First-principles data

Calculations on GaZnDy (#186) with r²SCAN yield an E_form of -0.7 eV per atom. Calculations on SiB4O8 (#31) with r²SCAN yield an E_form of -2.6 eV per atom. Calculations on actinium oxyiodide (#44) with r2SCAN+rVV10 yield an E_form of -3.0 eV per atom. With r²SCAN, we obtain for Mn5Zn6Ge3N14 (#143) an E_form of -0.3 eV per atom. With HSE, we obtain for Ta3CaON5 (#145) an E_form of -1.4 eV per atom. With r²SCAN, we obtain for PtMnGe (#216) an E_form of -0.5 eV per atom. Experiment gives CaGeO3 (P-1) a formation enthalpy of -1280 kJ/mol (298 K, thermochemical tables). With r²SCAN, we obtain for calcium metagermanate (#148) an E_form of -2.5 eV per atom. Calculations on Mn2MgCaO4 (#7) with r²SCAN yield an E_form of -2.4 eV per atom. Calculations on Ga2MgTe4 (#111) with r2SCAN+rVV10 yield an E_form of -0.6 eV per atom. Calculations on HgBiBaKO6 (#119) with r²SCAN yield an E_form of -1.2 eV per atom. Calculations on SrTi(BO3)2 (R-3) with r²SCAN yield an E_form of -3.0 eV per atom. With r²SCAN, we obtain for IrRe2B6 (#59) an E_form of -0.3 eV per atom. With r²SCAN, we obtain for Hg2In3 (I4/mmm) an E_form of 0.0 eV per atom. Calculations on ordered Hf0.2Ti0.8N (#139) with r²SCAN yield an E_form of -1.9 eV per atom. With r2SCAN+rVV10, we obtain for WMoIrB2 (Imm2) an E_form of -0.4 eV per atom. With HSE06+D3, we obtain for silicon mononitride (#194) an E_form of -0.8 eV per atom. Calculations on NaCo2As2 (I4/mmm) with r²SCAN yield an E_form of -0.3 eV per atom. With r2SCAN+rVV10, we obtain for ordered Mg0.5Cd2.5As2 (#59) an E_form of -0.3 eV per atom. With r²SCAN, we obtain for Cd3Hg3Cs4Te6S2 (#5) an E_form of -0.8 eV per atom. With r²SCAN, we obtain for RuLuSi3 (#65) an E_form of -0.5 eV per atom. Calculations on HfRu2Si (#225) with r2SCAN+rVV10 yield an E_form of -0.9 eV per atom. With r2SCAN+D4, we obtain for Mo3P2Te2 (#160) an E_form of -0.5 eV per atom. With r²SCAN, we obtain for BaRe4B4 (P42/n) an E_form of -0.1 eV per atom. With r²SCAN, we obtain for TiScH3 (#129) an E_form of -0.6 eV per atom.